CdSrSi in I-4m2, #119, in the SrAgSi lattice by HSE12s => density of states within about 0.2 eV of the Fermi level 0.390 states/eV per atom
SnCoGd3 in Pm-3m, #221 by PET-OMat-S (machine-learned potential) => longitudinal speed of sound in a polycrystal 3.253 km/s, transverse speed of sound in a polycrystal 1.597 km/s, elastic Debye temperature 177.2 K
ordered ZnS0.5Se0.5 in P-4m2, #115, under 3 GPa by DFT-PBEsol (remark: without LO-TO splitting) => highest zone-center phonon 330 cm⁻¹
Al2Ga3PAs4 in R3m, #160, uniaxial [11-20] strain of -2.4% by DFT-PBEsol => energy relative to the unstrained cell 4.750 meV/atom, uniaxial stress, positive in tension -2.889 GPa
ZnRb2Cl2Br2 in I4/mmm, #139 by DFT-PBEsol => lowest optical phonon at the zone centre (negative if imaginary) 48.61 cm⁻¹, mean electronic relative permittivity 3.252, long-wavelength refractive index (mean over directions) 1.803, birefringence (extraordinary less ordinary index) -0.014
WRbCs2F6 in Fm-3m, #225 by DFT-PBEsol => density of states within about 0.2 eV of the Fermi level 1.611 states/eV per atom
SnZnCuAgTe4 in I-4, #82 by MACE-MPA-0 (machine-learned potential) => lowest optical phonon at the zone centre (negative if imaginary) 39.09 cm⁻¹
SnNiF6 in R-3, #148 by HSEsol => volume 13 Å³ per atom; vs measured: volume 13.18 Å³/atom (diffraction)
AlLiSe2 in R-3m, #166 by BEEF-vdW => formation energy -1.0 eV per atom
ordered Mg0.5Zn1.5Cu in Cmmm, #65 by DFT-HSE06 => density of states within about 0.4 eV of the Fermi level 0.243 states/eV per atom, highest zone-centre vibration of the computed cell 293.0 cm⁻¹
Pb2GeSi2 in R-3m, on the lattice of Sn2GeSi2 by DFT-r2SCAN => mean distance to the nearest neighbour 2.474 Å, mean distance from the Pb site to its 4 nearest neighbours 2.722 Å
ScRbO2 in P63/mmc, #194 by DFT-PBEsol => lowest optical phonon at the zone centre (negative if imaginary) 70.01 cm⁻¹, mean electronic relative permittivity 4.124, long-wavelength refractive index (mean over directions) 2.031, birefringence (extraordinary less ordinary index) -0.125
Mg2PbH6 in P4/mmm, #123 by DFT-r2SCAN (remark: without LO-TO splitting) => highest zone-center phonon 1760 cm⁻¹
MgCuZnCdSe4 in I-4 by DFT-PBEsol => bulk modulus 58 GPa
Pd2SrGeP in I4mm, #107 by DFT-PBEsol => bulk modulus 102 GPa
MoP2 in Cmc21, #36 by PET-MAD-S 1.6 (machine-learned potential) (remark: without LO-TO splitting) => highest zone-center phonon 485 cm⁻¹